We ran SevenNet-l3i5 (machine-learned potential) on Al5NAsP2Sb in #8 and found that its shear modulus (VRH average) is 33.11 GPa, its Young's modulus E in the Hill approximation is 86.46 GPa, its Γ-point frequency of the computational cell's topmost phonon branch is 545.1 cm⁻¹, its ΔE_mix vs. Cm Al5NAs3Sb and Cm Al5NP3Sb is 3.805 meV/atom, its polycrystalline Poisson's ratio ν (Hill average) is 0.306 and its v_L (polycrystal) is 5.933 km s⁻¹. When B2NP in #26 is calculated with PET-MAD-S 1.6+D3(BJ) (machine-learned potential), the shear modulus (VRH average) is 204.8 GPa, the Young's modulus E in the Hill approximation is 472.0 GPa, the polycrystalline Poisson's ratio ν (Hill average) is 0.152, the empirical Vickers hardness estimate is 30.92 GPa, the v_L (polycrystal) is 12.47 km s⁻¹ and the speed of sound (shear waves, polycrystal) is 7.985 km s⁻¹. When RbBaSrO6I in R3 is calculated with DFT (r2SCAN), the shear modulus (VRH average) is 24.00 GPa, the Young's modulus E in the Hill approximation is 61.87 GPa, the stiffness matrix element C11 is 81.98 GPa, the stiffness matrix element C12 is 19.47 GPa and the stiffness matrix element C13 is 34.95 GPa. When In2Co in #140 is calculated with DFT-PBEsol, the shear modulus (VRH average) is 46.27 GPa, the Young's modulus E in the Hill approximation is 107.8 GPa, the stiffness matrix element C11 is 135.6 GPa, the stiffness matrix element C12 is 64.10 GPa, the stiffness matrix element C13 is 11.92 GPa and the stiffness matrix element C33 is 76.83 GPa. When Zn2Hg3CdTe6 in #156 is calculated with Stillinger-Weber (force field), the shear modulus (VRH average) is 17.13 GPa, the Young's modulus E in the Hill approximation is 45.77 GPa, the stiffness matrix element C11 is 74.85 GPa, the stiffness matrix element C12 is 36.84 GPa, the stiffness matrix element C13 is 31.71 GPa and the stiffness matrix element C33 is 69.26 GPa. We ran DFT-PBEsol on SiO2 in C2221 (at 4 GPa) and found that its shear modulus (VRH average) is 21.67 GPa, its Young's modulus E in the Hill approximation is 54.46 GPa, its polycrystalline Poisson's ratio ν (Hill average) is 0.257, its v_L (polycrystal) is 5.090 km s⁻¹ and its speed of sound (shear waves, polycrystal) is 2.913 km s⁻¹. In experiments on SiO2 (P3121) at ambient pressure, the shear modulus is 44.3 GPa (295 K, Voigt-Reuss-Hill average of measured elastic constants). In experiments on SiO2 (amorphous) at ambient pressure, the Young's modulus is 73.1 GPa (293 K), the Poisson's ratio is 0.17 (glass) and the transverse speed of sound is 3.764 km/s (293 K, fused silica). In experiments on SiO2 (α-quartz, P3121) at ambient pressure, the longitudinal speed of sound is 6.05 km/s (298 K). When ZrLu2O5 in #15 is calculated with DFT-PBEsol, the shear modulus (VRH average) is 64.50 GPa, the Young's modulus E in the Hill approximation is 171.0 GPa, the polycrystalline Poisson's ratio ν (Hill average) is 0.326, the v_L (polycrystal) is 5.585 km s⁻¹ and the speed of sound (shear waves, polycrystal) is 2.840 km s⁻¹. When K2ThSnSe2S2 in P2/m is calculated with DFT-PBEsol, the shear modulus (VRH average) is 21.21 GPa, the Young's modulus E in the Hill approximation is 53.35 GPa, the Γ-point frequency of the computational cell's topmost phonon branch is 266.5 cm⁻¹, the ΔE_mix vs. P2/m K2ThSnSe4 and P2/m K2ThSnS4 is 21.12 meV/atom, the polycrystalline Poisson's ratio ν (Hill average) is 0.258 and the v_L (polycrystal) is 3.732 km s⁻¹. When SnInAgTe3Se in #1 is calculated with MACE-MPA-0+D3(BJ) (machine-learned potential), the shear modulus (VRH average) is 12.29 GPa, the Young's modulus E in the Hill approximation is 32.42 GPa, the Γ-point frequency of the computational cell's topmost phonon branch is 201.6 cm⁻¹, the ΔE_mix vs. I-4 AgInSnTe4 and I-4 AgInSnSe4 is 1.470 meV/atom, the polycrystalline Poisson's ratio ν (Hill average) is 0.319 and the v_L (polycrystal) is 2.783 km s⁻¹. When CuScMg in #63 is calculated with MACE-MPA-0 (machine-learned potential), the shear modulus (VRH average) is 26.15 GPa, the Young's modulus E in the Hill approximation is 69.22 GPa, the polycrystalline Poisson's ratio ν (Hill average) is 0.324, the v_L (polycrystal) is 5.049 km s⁻¹, the speed of sound (shear waves, polycrystal) is 2.579 km s⁻¹ and the Θ_D (elastic) is 324.1 K. When Zn2TiZr3N2 in #6 is calculated with PET-OMat-S (machine-learned potential), the shear modulus (VRH average) is 71.38 GPa, the Young's modulus E in the Hill approximation is 178.4 GPa, the Γ-point frequency of the computational cell's topmost phonon branch is 542.9 cm⁻¹, the ΔE_mix vs. R-3m Ti2ZnN and R-3m Zr2ZnN is 18.99 meV/atom, the polycrystalline Poisson's ratio ν (Hill average) is 0.249 and the v_L (polycrystal) is 5.764 km s⁻¹. We ran PET-OMAD-S (machine-learned potential) on Pd5Al3 in Cmmm and found that its shear modulus (VRH average) is 67.03 GPa, its Young's modulus E in the Hill approximation is 177.4 GPa, its polycrystalline Poisson's ratio ν (Hill average) is 0.323, its v_L (polycrystal) is 5.338 km s⁻¹, its speed of sound (shear waves, polycrystal) is 2.729 km s⁻¹ and its Θ_D (elastic) is 376.4 K. When AlIn4AgSe8 in #111 is calculated with PET-OMAD-S (machine-learned potential), the shear modulus (VRH average) is 14.98 GPa, the Young's modulus E in the Hill approximation is 38.12 GPa, the stiffness matrix element C11 is 44.37 GPa, the stiffness matrix element C12 is 24.68 GPa, the stiffness matrix element C13 is 20.41 GPa and the stiffness matrix element C33 is 34.47 GPa. When LaH2I in #164 is calculated with PET-MAD-S 1.6+D3(BJ) (machine-learned potential), the shear modulus (VRH average) is 18.98 GPa, the Young's modulus E in the Hill approximation is 47.15 GPa, the stiffness matrix element C11 is 96.68 GPa, the stiffness matrix element C12 is 25.56 GPa, the stiffness matrix element C13 is 6.40 GPa and the stiffness matrix element C33 is 38.64 GPa. When ordered Al2Se1.5S1.5 in #1 is calculated with PBE0, the shear modulus (VRH average) is 22.36 GPa, the Young's modulus E in the Hill approximation is 54.46 GPa, the Γ-point frequency of the computational cell's topmost phonon branch is 450.3 cm⁻¹, the ΔE_mix vs. Cc Al2Se3 and Cc Al2S3 is 5.467 meV/atom, the polycrystalline Poisson's ratio ν (Hill average) is 0.218 and the v_L (polycrystal) is 4.486 km s⁻¹. We ran MACE-MPA-0 (machine-learned potential) on Sn2ZrHfS8 in #119 (remark: doubtful: the cell is unstable against strain in DFT) and found that its shear modulus (VRH average) is 23.89 GPa, its Young's modulus E in the Hill approximation is 64.83 GPa, its stiffness matrix element C11 is 113.4 GPa, its stiffness matrix element C12 is 27.29 GPa, its stiffness matrix element C13 is 63.38 GPa and its stiffness matrix element C33 is 194.7 GPa. When Zn5S2Se2Te in #160 is calculated with PET-OMat-S+D3(BJ) (machine-learned potential), the shear modulus (VRH average) is 27.38 GPa, the Young's modulus E in the Hill approximation is 71.63 GPa, the stiffness matrix element C11 is 100.7 GPa, the stiffness matrix element C12 is 46.62 GPa, the stiffness matrix element C13 is 36.48 GPa and the stiffness matrix element C33 is 119.7 GPa. When Na5PS in P4/mmm is calculated with SOGGA, the shear modulus (VRH average) is 19.65 GPa, the Young's modulus E in the Hill approximation is 48.11 GPa, the stiffness matrix element C11 is 62.23 GPa, the stiffness matrix element C12 is 6.57 GPa and the stiffness matrix element C13 is 20.22 GPa. We ran PET-OMAD-S (machine-learned potential) on GaBa2SbO6 in #225 and found that its shear modulus (VRH average) is 87.67 GPa, its Young's modulus E in the Hill approximation is 219.0 GPa, its stiffness matrix element C11 is 228.5 GPa, its stiffness matrix element C12 is 104.0 GPa, its stiffness matrix element C44 is 110.3 GPa and its polycrystalline Poisson's ratio ν (Hill average) is 0.249. When Mo3SnS5Te3 in #156 is calculated with HSE06+D3(BJ), the shear modulus (VRH average) is 37.22 GPa, the Young's modulus E in the Hill approximation is 90.58 GPa, the stiffness matrix element C11 is 176.2 GPa, the stiffness matrix element C12 is 49.07 GPa, the stiffness matrix element C13 is 11.30 GPa and the stiffness matrix element C33 is 61.21 GPa. When InGa3As2Sb2 in Pm is calculated with DFT-PBEsol, the shear modulus (VRH average) is 30.20 GPa, the Young's modulus E in the Hill approximation is 76.71 GPa, the polycrystalline Poisson's ratio ν (Hill average) is 0.270, the empirical Vickers hardness estimate is 4.561 GPa, the v_L (polycrystal) is 4.160 km s⁻¹ and the speed of sound (shear waves, polycrystal) is 2.335 km s⁻¹. When PdTlKCl3Br in #6 is calculated with PET-OMat-S (machine-learned potential), the shear modulus (VRH average) is 5.97 GPa, the Young's modulus E in the Hill approximation is 15.37 GPa, the Γ-point frequency of the computational cell's topmost phonon branch is 310.4 cm⁻¹, the ΔE_mix vs. Amm2 Tl2PdCl3Br and Amm2 K2PdCl3Br is 0.138 meV/atom, the polycrystalline Poisson's ratio ν (Hill average) is 0.286 and the v_L (polycrystal) is 2.274 km s⁻¹. When CaYIr4 in F-43m is calculated with PET-MAD-S 1.6 (machine-learned potential), the shear modulus (VRH average) is 69.86 GPa, the Young's modulus E in the Hill approximation is 185.6 GPa, the stiffness matrix element C11 is 252.2 GPa, the stiffness matrix element C12 is 144.0 GPa, the stiffness matrix element C44 is 82.89 GPa and the polycrystalline Poisson's ratio ν (Hill average) is 0.328. When Be2KCsBr6 in #8 is calculated with PET-OMat-S+D3(BJ) (machine-learned potential), the shear modulus (VRH average) is 6.66 GPa, the Young's modulus E in the Hill approximation is 16.87 GPa, the Γ-point frequency of the computational cell's topmost phonon branch is 542.4 cm⁻¹, the ΔE_mix vs. Cmc21 CsBeBr3 and Cmc21 KBeBr3 is 2.033 meV/atom, the polycrystalline Poisson's ratio ν (Hill average) is 0.267 and the v_L (polycrystal) is 2.407 km s⁻¹. We ran PET-MAD-S 1.6 (machine-learned potential) on V2WC3 in #8 and found that its shear modulus (VRH average) is 227.6 GPa, its Young's modulus E in the Hill approximation is 534.4 GPa, its polycrystalline Poisson's ratio ν (Hill average) is 0.174, its v_L (polycrystal) is 7.893 km s⁻¹, its speed of sound (shear waves, polycrystal) is 4.959 km s⁻¹ and its Θ_D (elastic) is 764.2 K. When V2Ag2MgBaO8 in #147 is calculated with PET-OMAD-S (machine-learned potential), the shear modulus (VRH average) is 30.93 GPa, the Young's modulus E in the Hill approximation is 83.29 GPa, the stiffness matrix element C11 is 151.1 GPa, the stiffness matrix element C12 is 86.42 GPa, the stiffness matrix element C13 is 59.73 GPa and the stiffness matrix element C33 is 115.9 GPa. When Pb6SSe5 in #12 is calculated with GFN1-xTB (tight binding), the shear modulus (VRH average) is 48.86 GPa, the Young's modulus E in the Hill approximation is 126.1 GPa, the polycrystalline Poisson's ratio ν (Hill average) is 0.290, the v_L (polycrystal) is 4.267 km s⁻¹, the speed of sound (shear waves, polycrystal) is 2.321 km s⁻¹ and the Θ_D (elastic) is 261.9 K. We ran EAM (force field) on AlAgNiCo in #25 and found that its shear modulus (VRH average) is 33.89 GPa, its Young's modulus E in the Hill approximation is 92.48 GPa, its polycrystalline Poisson's ratio ν (Hill average) is 0.364, its v_L (polycrystal) is 4.628 km s⁻¹, its speed of sound (shear waves, polycrystal) is 2.138 km s⁻¹ and its Θ_D (elastic) is 296.6 K. When InGa3PSb3 in P3m1 is calculated with GAM, the shear modulus (VRH average) is 25.11 GPa, the Young's modulus E in the Hill approximation is 62.02 GPa, the stiffness matrix element C11 is 71.55 GPa, the stiffness matrix element C12 is 25.88 GPa, the stiffness matrix element C13 is 15.35 GPa and the stiffness matrix element C33 is 96.07 GPa. We ran PET-MAD-S 1.6 (machine-learned potential) on In2GeTe in #122 and found that its shear modulus (VRH average) is 19.84 GPa, its Young's modulus E in the Hill approximation is 51.85 GPa, its stiffness matrix element C11 is 59.81 GPa, its stiffness matrix element C12 is 36.22 GPa, its stiffness matrix element C13 is 36.26 GPa and its stiffness matrix element C33 is 65.02 GPa. When Au2SrBa3O4Cl2 in #8 is calculated with SevenNet-l3i5 (machine-learned potential), the shear modulus (VRH average) is 12.24 GPa, the Young's modulus E in the Hill approximation is 33.49 GPa, the polycrystalline Poisson's ratio ν (Hill average) is 0.368, the v_L (polycrystal) is 3.255 km s⁻¹, the speed of sound (shear waves, polycrystal) is 1.486 km s⁻¹ and the Θ_D (elastic) is 169.0 K. We ran PET-MAD-S 1.6 (machine-learned potential) on Zn3TeO2 in #36 and found that its shear modulus (VRH average) is 31.09 GPa, its Young's modulus E in the Hill approximation is 84.61 GPa, its Γ-point frequency of the computational cell's topmost phonon branch is 470.1 cm⁻¹, its ΔE_mix vs. P63mc ZnO and P63mc ZnTe is 165.2 meV/atom, its polycrystalline Poisson's ratio ν (Hill average) is 0.361 and its v_L (polycrystal) is 4.780 km s⁻¹.